Calculated properties

Mn6In2CN (#123) by GGA-PBEsol -> enthalpy of formation -0.2 eV atom⁻¹
ordered Hf0.5Zr0.5 (#65), at 1.5 GPa by GGA-PBE -> longest Hf–X distance (X = first-shell neighbor) 3.189 angstrom, ΔV/V0 -1.520 %
AlB3N4 (Pmm2) by WC -> computed energy gap 2.4 eV
CaCd2As2 (calcium cadmium arsenide) (#164), (0001) biaxial strain, ε = -0.5% by HSE06@PBE -> computed energy gap 0.8 eV
Mo3Si5C8 (P3m1), -0.75% biaxial strain in the (0001) plane by r²SCAN -> lattice strain perpendicular to the (0001) planes 0.372 %
thortveitite-type In2Ge2O7 (C2/m) by DFT-LDA -> enthalpy of formation -1.8 eV atom⁻¹
Ge (germanium) by r2SCAN+rVV10 -> isotropic Poisson ratio (VRH) 0.207, empirical Vickers hardness estimate 8.285 GPa, vL (polycrystal) 5.294 km/s, transverse elastic wave velocity in the polycrystal 3.217 km/s, Debye temperature derived from elastic moduli 373.5 K [experiment: Poisson's ratio = 0.27 (298 K), Vickers hardness = 780 kgf/mm² (diamond), longitudinal speed of sound = 5.18 km/s (293 K), transverse speed of sound = 3.1 km/s (293 K), Debye temperature = 370 K (diamond structure, approximate value)]
ZrSiTe (zirconium silicon telluride) (#129) by PBE+D3(BJ) -> cell parameter a 3.692 angstrom, lattice constant c 9.046 angstrom, density ρ 6.652 g/cm3, mean nearest-neighbour (NN) spacing 2.765 angstrom, minimum distance from Si to its nearest neighbors 2.610 angstrom, longest Si–X distance (X = first-shell neighbor) 2.797 angstrom [experiment: a = 3.69, c = 9.496 Å (tetragonal, single crystal), density = 6.309 g/cm³ (tetragonal, X-ray density from lattice parameters)]
Mn3Ru3Sn2 intermetallic (#99) by PET-OMat-S (machine-learned potential) (remark: without LO-TO splitting) -> highest phonon wavenumber at q = 0 (without LO–TO splitting) 234 cm^-1
Na2H2OTe (#6) by r²SCAN -> direction-averaged hole mass mh (harmonic mean) 0.694 m₀
Mg3Sc intermetallic (#221) by r2SCAN+rVV10 -> c44 48.85 GPa, isotropic Poisson ratio (VRH) 0.354
CaMg2Bi2 intermetallic (#164), (0001) biaxial strain, ε = +0.5% by PBE+D3(BJ) -> direction-averaged hole mass mh (harmonic mean) 0.103 m₀, E(ε) − E(0) 0.403 meV atom⁻¹, mean in-plane stress (negative in compression) 0.428 GPa [experiment: unstrained CaMg2Bi2 (P-3m1): hole mass = 0.46 m_e (single crystal, density-of-states mass from room-temperature Seebeck and Hall data)]